Calculated properties

formula, space group, method, volume per atom [Å^3/atom], observed
CuAu8Ga2, C2/m, DFT (r2SCAN), 18.0, -
Sr8P5H, I-4, r2SCAN+rVV10, 27.8, -
SrLa2InN, P4/mmm, r2SCAN+rVV10, 27.3, -
NaPbGaF6, P312, DFT (r2SCAN), 14.8, -
Hg3ZrSe2Cl6, P-3m1, r2SCAN+rVV10, 28.5, Hg3ZrSe2Cl6 (P21/c): volume 27.17 Å³/atom (diffraction)
In6Ge2IrO8, Fm-3m, DFT (r2SCAN), 15.2, -
Ti2NbSnN, Cmcm, DFT (r2SCAN), 15.2, -
Ca2MgPtAl3Ge2, Amm2, DFT (r2SCAN), 19.2, -